Calculated properties

Q: What does Boltzmann equation in r2SCAN+rVV10 give for CuGa$_{3}$As$_{2}$Se$_{2}$ (P-4m2)?
A: The fractional contribution of intermode tunnelling to κ$_{ph}$ at T = 300 K from the phonon Boltzmann equation in r2SCAN is 0.99 %, the ratio of maximum to minimum directional lattice thermal conductivity at 300 K from the Boltzmann transport equation with the r2SCAN functional is 1.54, the minimum over directions of the lattice thermal conductivity κ$_{l}$ at 300 K from r2SCAN Boltzmann transport is 8.46 W m⁻¹ K⁻¹, the mean relative spectral width of the phonon modes at 300 K from Boltzmann transport theory at the r²SCAN level is 1.27 % and the directionally averaged lattice thermal conductivity κ$_{L}$ at 300 K from the r2SCAN phonon BTE is 11.50 W m⁻¹ K⁻¹.

Q: What does Boltzmann equation in r2SCAN+rVV10 give for Cu$_{3}$SbTe$_{4}$ (I-42m)?
A: The fractional contribution of intermode tunnelling to κ$_{ph}$ at T = 300 K from the phonon Boltzmann equation in r2SCAN is 1.73 % and the mean relative spectral width of the phonon modes at 300 K from Boltzmann transport theory at the r²SCAN level is 1.52 %.

Task: estimate the Boltzmann equation in r2SCAN+rVV10 result for Te$_{2}$SeO$_{7}$ (Pmn2$_{1}$).
Answer: fractional contribution of intermode tunnelling to κ$_{ph}$ at T = 300 K from the phonon Boltzmann equation in r2SCAN 15.00 %, κ$_{L}$,max/κ$_{L}$,min (r2SCAN+vdW, 300 K) 1.74, mean relative phonon linewidth at 300 K (dispersion-corrected r2SCAN) 2.8 % and directionally averaged lattice thermal conductivity κ$_{L}$ at 300 K from the r2SCAN phonon BTE 1.64 W m⁻¹ K⁻¹

Q: What does Boltzmann equation in r2SCAN+rVV10 give for KSrVO4 (P212121)?
A: The fractional contribution of intermode tunnelling to κ$_{ph}$ at T = 300 K from the phonon Boltzmann equation in r2SCAN is 25.66 %, the ratio of maximum to minimum directional lattice thermal conductivity at 300 K from the Boltzmann transport equation with the r2SCAN functional is 1.20, the minimum over directions of the lattice thermal conductivity κ$_{l}$ at 300 K from r2SCAN Boltzmann transport is 1.60 W m⁻¹ K⁻¹, the mean relative spectral width of the phonon modes at 300 K from Boltzmann transport theory at the r²SCAN level is 2.98 % and the average κ$_{lat}$ (r2SCAN+vdW, 300 K) is 1.71 W m⁻¹ K⁻¹.

Task: estimate the Boltzmann equation in r2SCAN+rVV10 result for InGeS3 (P-31m).
Answer: fractional contribution of intermode tunnelling to κ$_{ph}$ at T = 300 K from the phonon Boltzmann equation in r2SCAN 2.89 %, κ$_{L}$,max/κ$_{L}$,min (r2SCAN+vdW, 300 K) 3.79, minimum over directions of the lattice thermal conductivity κ$_{l}$ at 300 K from r2SCAN Boltzmann transport 1.91 W m⁻¹ K⁻¹ and mean relative phonon linewidth at 300 K (dispersion-corrected r2SCAN) 2.1 %

Q: What does Boltzmann equation in r2SCAN give for Zr$_{3}$GeO$_{8}$ (I-42m)?
A: The fractional contribution of intermode tunnelling to κ$_{ph}$ at T = 300 K from the phonon Boltzmann equation in r2SCAN is 11.00 %, the ratio of the largest to the smallest principal lattice thermal conductivity at 300 K calculated with r2SCAN is 1.27, the lattice thermal conductivity along the least conductive direction at 300 K (r2SCAN) is 3.82 W m⁻¹ K⁻¹, the mode-averaged phonon linewidth normalized by frequency at 300 K with the r2SCAN meta-GGA is 2.3 % and the directionally averaged lattice thermal conductivity κ$_{L}$ at 300 K from the r2SCAN phonon BTE is 4.52 W m⁻¹ K⁻¹.

Task: estimate the Boltzmann equation in r2SCAN result for tetragonal γ-lithium aluminum oxide.
Answer: fractional contribution of intermode tunnelling to κ$_{ph}$ at T = 300 K from the phonon Boltzmann equation in r2SCAN 3.00 %, ratio of maximum to minimum directional lattice thermal conductivity at 300 K from the Boltzmann transport equation with the r2SCAN functional 1.25, minimum over directions of the lattice thermal conductivity κ$_{l}$ at 300 K from r2SCAN Boltzmann transport 17.24 W m⁻¹ K⁻¹, mean relative spectral width of the phonon modes at 300 K from Boltzmann transport theory at the r²SCAN level 1.20 % and r2SCAN direction-averaged lattice thermal conductivity κ$_{L}$ at 300 K 18.7 W m⁻¹ K⁻¹
Experiment gives it a thermal conductivity of 13.5 W/(m K) (300 K, experimental value quoted from Ortiz et al.).

Q: What does Boltzmann equation in r2SCAN give for Zn3WN4 (Pmn21)?
A: The fractional contribution of intermode tunnelling to κ$_{ph}$ at T = 300 K from the phonon Boltzmann equation in r2SCAN is 0.48 %, the ratio of maximum to minimum directional lattice thermal conductivity at 300 K from the Boltzmann transport equation with the r2SCAN functional is 1.25, the lattice thermal conductivity along the least conductive direction at 300 K (r2SCAN) is 33.2 W m⁻¹ K⁻¹, the mean relative spectral width of the phonon modes at 300 K from Boltzmann transport theory at the r²SCAN level is 0.57 % and the directionally averaged lattice thermal conductivity κ$_{L}$ at 300 K from the r2SCAN phonon BTE is 37.12 W m⁻¹ K⁻¹.